DFT results

Rb-K-Ba-Sr compound RbKBa<sub>3</sub>Sr<sub>3</sub> (Pm) | r2SCAN+D4 (remark: doubtful: it includes the strain energy of another functional's geometry) | formation energy 0.1 eV/atom
rubidium potassium tungsten oxide RbKW<sub>2</sub>O<sub>6</sub> (Fm-3m) | DFT (LDA) | formation energy -2.5 eV/atom
GeSi3O8 (P3) | MACE-MPA-0+D3(BJ) (machine-learned potential) | formation energy -2.7 eV/atom
HfPt2SSe5 (Cm) | PET-OMat-S+D3(BJ) (machine-learned potential) | formation energy -0.7 eV/atom
Ge4STe3 (Cm) | PET-MAD-S 1.6 (machine-learned potential) | formation energy -0.1 eV/atom
2H-SiC (P63mc) | DFT-PBE (remark: doubtful: it includes the strain energy of another functional's geometry) | formation energy -0.3 eV/atom; vs lab value: SiC (cubic, F-43m): formation enthalpy = -65 kJ/mol
TaWS4 (Cm) | PBE+D3(BJ) | formation energy -1.1 eV/atom
Sn3Si3N8 (Pm) | DFT (LDA) | formation energy -0.7 eV/atom
rock-salt TiC (Fm-3m) | DFT-PBE | formation energy -0.9 eV/atom; vs lab value: formation enthalpy = -184.6 kJ/mol, or -0.9567 eV/atom
Cu<sub>4</sub>Mn<sub>2</sub>SnPtS<sub>8</sub> (Amm2) | MACE-MPA-0 (machine-learned potential) | formation energy -0.4 eV/atom
K<sub>4</sub>Sb<sub>2</sub>O<sub>5</sub> (Amm2) | MACE-MPA-0 (machine-learned potential) | formation energy -1.6 eV/atom
platinum fluoride PtF<sub>4</sub> (Fdd2) | DFT-PBE | formation energy -1.2 eV/atom; vs lab value: formation enthalpy = -681.2 kJ/mol (at 298 K, by solution calorimetry)